DFT results

PET-OMat-S (machine-learned potential) gives orthorhombic Nb3ZrSi2Ge2 in Pmm2, No. 25 (remark: doubtful: it relaxed to a cell whose proportions differ from the given one's by over 8%; without LO-TO splitting) an ω_max(Γ) of 343 cm⁻¹.
PBEsol gives orthorhombic TaCu3As2I2 in Cmm2, No. 35 a directionally averaged hole effective mass (harmonic mean) of 0.422 mₑ, a Hill shear modulus of 19.44 GPa, a polycrystalline Young's modulus (Hill) of 48.42 GPa, a ν_VRH of 0.245 and a polycrystalline P-wave velocity of 2.937 km s⁻¹.
PBEsol gives cubic InRbCs2F6 in Fm-3m, No. 225 a density ρ of 4.611 g/cc, a mean nearest-neighbour distance of 2.386 Å, an a-axis length of 9.419 Å and an average distance from the Rb site to its 6 nearest neighbors of 2.632 Å.
PBE gives ceria (CeO2) in Fm-3m a ν_VRH of 0.330, a polycrystalline P-wave velocity of 6.111 km s⁻¹, a S-wave velocity of the polycrystalline material of 3.079 km s⁻¹ and a Θ_D (elastic) of 429.6 K. Experimentally, CeO2 (Fm-3m) has a Poisson's ratio of 0.311 (cubic), a longitudinal speed of sound of 6.357 km/s (cubic fluorite, ceramic, ultrasonic time of flight in Paris-Edinburgh press), a transverse speed of sound of 3.39 km/s (cubic fluorite, ceramic, ultrasonic time of flight in Paris-Edinburgh press) and a Debye temperature of 455 K (polycrystal, calorimetric, T^3 term of the heat capacity below 10 K).
SevenNet-0 (machine-learned potential) predicts that orthorhombic PdCoF4 in Cmmm, No. 65 has a lowest q = 0 optical phonon frequency ν_opt (minus sign if imaginary) of 67.99 cm⁻¹.
WC predicts that trigonal PbSi3C3Sn in P3m1, No. 156 has a DOS within ~0.2 eV of E_F of 0.215 states/eV per atom.
PET-OMat-S (machine-learned potential) gives tetragonal ZrAl2MgO6 in I-42m, No. 121 (under an applied pressure of 5 GPa) a volume of 9 Å³/atom.
r²SCAN predicts that tetragonal SnOS in P4/nmm, No. 129 (remark: doubtful: it includes the strain energy of another functional's geometry) has a ΔE_f of -0.8 eV atom⁻¹.
PBEsol predicts that tetragonal yttrium niobate (YNbO4) in I-4m2, No. 119 (in the TiNbO4 lattice) has a mean nearest-neighbour distance of 1.929 Å and an average distance from the Y site to its 6 nearest neighbors of 2.099 Å.
r²SCAN gives α-nickel(II) sulfide in P63/mmc, No. 194 ([1-100] axis strained uniaxially by +2%) a lowest q = 0 optical phonon frequency ν_opt (minus sign if imaginary) of 78.65 cm⁻¹.
PBEsol predicts that a sheet of HfSnS4 has an IP of 6.5 eV.
PBE gives H2HfTeO6 in R-3 a theoretical min. direct gap of 2.612 eV.
LDA gives MgZnO2 in P3m1 (-1% biaxial strain in the (0001) plane) a volume of 11 Å³/atom.
LDA predicts that ZrS2 in Fm-3m has a ΔE_f of -1.5 eV atom⁻¹. Measurements on ZrS2 (P-3m1) find a formation enthalpy of -576.9 kJ/mol (at 298 K).
PBEsol+U predicts that an ultrathin sheet of copper(II) chloride (CuCl2) (+3% in-plane uniaxial strain perpendicular to the shortest lattice vector, other dimensions fixed) (remark: doubtful: it relaxed to a cell whose proportions differ from the given one's by over 8%) has an electron affinity χ of 6.0 eV.
LDA predicts that an ultrathin sheet of Ge2SeTe has an electron affinity χ of 3.8 eV.
PET-OMAD-S (machine-learned potential) gives trigonal ReMoSTe3 in P3m1, No. 156 (remark: doubtful: it includes the strain energy of another functional's geometry) a ΔE_f of -0.1 eV atom⁻¹.
PBE gives monoclinic barium gallate (BaGa2O4) in Cc, No. 9 a theoretical bandgap of 3.1 eV.
HSE06@PBE gives monoclinic ZnCd5S5Se in P2, No. 3 (+3% strain along the [001] axis, no transverse cell relaxation) a theoretical min. direct gap of 1.828 eV.
PBEsol predicts that monoclinic NbTa3C4 in C2/m, No. 12 has a DOS within ~0.2 eV of E_F of 0.334 states/eV per atom.
PBEsol predicts that cubic Ni2CdO4 in Fd-3m, No. 227 has a volume of 11 Å³/atom.
HSE06@PBE predicts that monoclinic GeSiO4 in C2, No. 5 has a theoretical bandgap of 6.1 eV.
r²SCAN gives tetragonal Li6O2ClBr in P4/mmm, No. 123 ((001) plane strained biaxially by +2%) an ε_zz (z normal to the (001) plane) of -1.283 %.
PBE predicts that NaTaN2 in R-3m has a volume of 12 Å³/atom.